WCd₂ZnN₄ in Pc, +1.5% biaxial strain in the (001) plane, other dimensions held
functional: GGA-PBEsol
mean electron mass: 0.75 m_e

α-quartz SiO2 in P3221, +3% uniaxial strain along [0001]
functional: PW91
mean electron mass: 0.51 m_e
experimental value: SiO2 (amorphous): electron mass 0.5 m_e (film, tunnelling effective mass, thermally grown thin oxide, Fowler-Nordheim tunnelling)

FeSrBaH₆ in F4̄3m
functional: GGA-PBEsol
mean electron mass: 1.43 m_e

Al₅In₂As₅Sb₂ in R3m
functional: GGA-PBE
remark: doubtful: the gap is so narrow that the bands may be inverted
mean electron mass: 0.04 m_e

LiH2N in I-4, at 2 GPa
functional: r²SCAN
mean electron mass: 0.57 m_e

PtSnS₄ in C2/m, -1.5% biaxial strain in the (001) plane
functional: PBE+D3(BJ)
mean electron mass: 0.39 m_e

AgLa₃GeS₇ in P6₃
functional: r²SCAN
mean electron mass: 1.01 m_e

Ga₂B₂N₃P in Pmm2
functional: DFT-LDA
mean electron mass: 0.50 m_e

ScInN2 in C2/m, -2.25% biaxial strain in the (001) plane, other dimensions held
functional: GGA-PBEsol
mean electron mass: 0.43 m_e

LiSbS3 in R3c
functional: GGA-PBEsol
remark: doubtful
mean electron mass: 0.57 m_e

NbTiAlO₆ in P4₂nm
functional: GGA-PBEsol
mean electron mass: 1.24 m_e

GeSc₂Se₂Te₂ in Imm2
functional: GGA-PBE
remark: doubtful: the gap is so narrow that the bands may be inverted
mean electron mass: 0.45 m_e

Zr₂SrBaO₆ in P4/mmm, +4.5% shear strain between [100] and [001]
functional: GGA-PBEsol
mean electron mass: 0.49 m_e

Zn₄TeSSe₂ in P3m1, -2% biaxial strain in the (0001) plane
functional: r²SCAN
mean electron mass: 0.15 m_e

β-Si3N4 in P63/m, +0.75% biaxial strain in the (0001) plane
functional: GGA-PBE
mean electron mass: 0.51 m_e
experimental value: Si3N4 (amorphous): electron mass 0.5 m_e (film, approximate value)

Sn₄Ge₄Te₉S₃ in P1, -1.5% uniaxial strain along [100]
functional: DFT-LDA
remark: doubtful: the gap is so narrow that the bands may be inverted
mean electron mass: 0.26 m_e

Sn₂Li₂O₅ in Ccc2, +1.5% uniaxial strain along [010]
functional: GGA-PBEsol
mean electron mass: 0.42 m_e

WCdSr₂O₆ in Imm2
functional: r²SCAN
remark: doubtful
mean electron mass: 2.14 m_e

K3LuI6 in Fm-3m
functional: GGA-PBEsol
mean electron mass: 0.37 m_e

KTlAl2F8 in Cmmm, +1% biaxial strain in the (001) plane
functional: GGA-PBEsol
mean electron mass: 0.76 m_e

TiGe₃O₈ in Immm, on the lattice of SiGe3O8
functional: DFT-LDA
remark: doubtful
mean electron mass: 1.21 m_e

AlGa₅P₆ in C222, -1.2% biaxial strain in the (001) plane
functional: GGA-PBEsol
mean electron mass: 0.33 m_e

HgZn3Te4 in P3m1
functional: GGA-PBE
remark: doubtful: the gap is so narrow that the bands may be inverted
mean electron mass: 0.04 m_e

KTl2AsO4 in I-42m
functional: PBE+D3(BJ)
mean electron mass: 0.50 m_e

Mo₂W₂SSe₇ in Pm
functional: r2SCAN+rVV10
remark: doubtful
mean electron mass: 0.54 m_e

Ga₂HgS₄ in Ama2
functional: PW91
mean electron mass: 0.21 m_e

PbTiO3 in Pm-3m, on the lattice of PbZrO3
functional: GGA-PBEsol
remark: doubtful
mean electron mass: 0.75 m_e

Nb2O5 in Cmmm, +2% uniaxial strain along [001], other dimensions held
functional: GGA-PBEsol
remark: doubtful
mean electron mass: 0.38 m_e
experimental value: Nb2O5 (α): electron mass 4 m_e (oxygen-deficient, n-type, Seebeck effect)

La2ScAlO6 in P4/mmm, at 4 GPa
functional: r²SCAN
mean electron mass: 0.59 m_e

wurtzite BP in P6₃mc
functional: WC
mean electron mass: 0.34 m_e
experimental value: BP (zincblende, F-43m): electron mass 0.67 m_e (300 K)

wurtzite ZnS in P63mc, +1.5% biaxial strain in the (10-10) plane, other dimensions held
functional: PBEsol+D3
mean electron mass: 0.17 m_e
experimental value: unstrained ZnS (P63mc): electron mass 0.28 m_e (experimental value quoted from Madelung's 1992 compilation)

GaAl6NAs6 in Cm
functional: rSCAN
remark: doubtful
mean electron mass: 0.56 m_e